First-principles data

Crystal  Symmetry  Method  Volume [Å³/atom]  experiment
cryolite-type Na3MnF6  -  r²SCAN+U  12.4  volume = 12.55 Å³/atom (diffraction)
Cs3ReO5  P2_12_12_1  r²SCAN0  25.3  -
Tb12CuAl4  Im-3m  DFT (r2SCAN)  26.9  -
Gd2GeO5  P2_1/c  DFT (r2SCAN)  13.7  -
Co3Mn5O9  P21  r²SCAN+U  11.9  -
BaIrSi3  I4mm  DFT (r2SCAN)  19.4  -
NaTaO2  P6_3/mmc  DFT (r2SCAN)  10.9  -
CsK2TaTe4  Pnma  r²SCAN+rVV10  40.8  -